Computed values

BaGaSbO (space group Cmcm) by r²SCAN -> net magnetic moment 0.0 μB per atom
CaCl2F12 (space group P4/nbm) by r²SCAN -> net magnetic moment 0.0 μB per atom
skutterudite NiSb3 by r2SCAN with the coupling to phonons -> Sommerfeld coefficient γ in r2SCAN 7.91 mJ/(mol K²)
NaCaBS3 (space group P-6) by r2SCAN+rVV10 -> computed least direct gap 2.66 eV
hexagonal cesium sodium oxide (CsNaO2) (space group P63/mmc, No. 194) by r²SCAN -> static dielectric constant 10
rhombohedral lanthanum nickel germanide (LaNi2Ge) (space group R-3m, No. 166) by phonons alone in r2SCAN, at 300 K -> mean free path of electrons at 300 K 6.6 nm
cubic intermetallic Ti2TcCu (space group Fm-3m, No. 225) by r2SCAN+rVV10 -> formation energy -0.3 eV per atom
trigonal scandium zirconium indium nitride (Sc5Zr3In4N4) (space group P3m1, No. 156) by r²SCAN -> formation energy -1.3 eV per atom
rhombohedral ZrICl (space group R3m, No. 160) by HSE06+D3 -> computed least direct gap 1.95 eV, density 5.77 g/cm³, energy above competing phases 63 meV/atom
hexagonal intermetallic LiCu5Al3 (space group P-62m, No. 189) by r²SCAN -> formation energy -0.2 eV per atom
triclinic HgPSe2S (space group P-1, No. 2) by rev-vdW-DF2 -> net magnetic moment 0.0 μB per atom
RhReAs2Te2 (space group P21212) by r2SCAN+rVV10 (remark: without LO-TO splitting) -> highest zone-center phonon frequency 284 cm⁻¹
tetragonal samarium bismuth vanadium oxide (SmBiV2O8) (space group I-4m2, No. 119) by PBEsol -> static dielectric constant 22
trigonal TlLu(SO4)2 (space group P-3, No. 147) by r2SCAN+rVV10 -> net magnetic moment 0.0 μB per atom
orthorhombic LiAsO2 (space group Iba2, No. 45) by r²SCAN -> formation energy -1.7 eV per atom
orthorhombic lithium nickel zinc silicide (Li6NiZn2Si3) (space group Imm2, No. 44) by r2SCAN, from the optical spectrum -> plasma energy of the free electrons 4.69 eV
rhombohedral potassium iridium telluride (KIrTe2) (space group R-3m, No. 166) by r2SCAN+rVV10 -> formation energy -0.6 eV per atom
triclinic NaSrB5O9 (space group P1, No. 1) by r2SCAN+rVV10 -> density 2.57 g/cm³, energy above competing phases 92 meV/atom, cohesive energy 6.45 eV/atom
tetragonal barium ruthenium boride (BaRu2B2) (space group I4/mmm, No. 139) by PBEsol -> phonon-limited resistivity at 300 K along the best direction 72.76 μΩ cm, ratio of the highest to the lowest resistivity by direction 11.61, phonon-limited resistivity at 77 K by Ziman's formula 18.06 μΩ cm, rise of the phonon-limited resistivity with temperature at 300 K 0.37 % per K, Drude lifetime of the electrons at 300 K 8.8 fs, plasma energy in PBEsol 2.31 eV
orthorhombic sodium magnesium zinc phosphide (Na2MgZnP2) (space group Ibam, No. 72) by r2SCAN+rVV10 -> net magnetic moment 0.0 μB per atom
TiNbB2F2 (space group P3m1) by r2SCAN+rVV10 -> formation energy -1.9 eV per atom
orthorhombic HBrO (space group P212121, No. 19) by r2SCAN+rVV10 -> net magnetic moment 0.0 μB per atom
tetragonal lutetium tantalum oxide (LuTaO4) (space group I41/amd, No. 141) by r²SCAN -> volume 14 Å³ per atom [measured: LuTaO4 (P2/c): volume 11.92 Å³/atom (diffraction)]
L10 TiGa (space group P4/mmm, No. 123) by r2SCAN, for the best-conducting or the mean polarisation (remark: above a zero of ε1 at 1.23 eV that is too damped to count) -> energy of the lowest plasmon for the best-conducting or the mean polarisation 15.91 eV
hexagonal magnesium indium boride (Mg3In2B2) (space group P-6m2, No. 187) by PBEsol -> resistivity at 300 K of a square wire 8 nm wide 15.1 μΩ cm
monoclinic KWO2N (space group C2/c, No. 15) by the Bethe-Salpeter equation (on r2SCAN's bands) -> binding energy of the lowest singlet exciton by the Bethe-Salpeter equation 1.515 eV, height of the first bright exciton above the lowest singlet 1 meV, separation of the lowest singlet from the first that isn't dark 1 meV, total oscillator strength of the first bright exciton 5.17 per nm³, best-polarised oscillator strength of the first bright exciton 15.5 per nm³, height of the lowest singlet exciton above the lowest triplet 250.5 meV
LaCdI5 (space group C2/m) by r²SCAN -> mean electron effective mass 1.18 electron masses
rhombohedral zirconium titanium nitride (ZrTiN2) (space group R-3m, No. 166) by isotropic Eliashberg theory in r2SCAN -> superconducting temperature by isotropic Eliashberg theory 13.0 K
Lu3In3SiF22 (space group Fm-3m) by HSE06 -> computed band gap 7.5 eV
monoclinic KB2F7 (space group C2, No. 5) by r2SCAN+rVV10 -> density 2.03 g/cm³, cohesive energy 5.11 eV/atom
tetragonal barium lanthanum tin oxide (BaLa2Sn3O10) (space group P4/mmm, No. 123) by HSE06 -> net magnetic moment 0.0 μB per atom
orthorhombic sodium zirconium nitride (NaZr2N3) (space group Immm, No. 71) by r²SCAN -> mass of the holes' large polaron 0.565 mₑ, Fröhlich coupling α of the electrons 0.90, binding of the electrons' large polaron 66.6 meV, Fröhlich coupling α of the holes 1.05, binding of the holes' large polaron 78.2 meV, mean energy of the longitudinal polar phonons 73 meV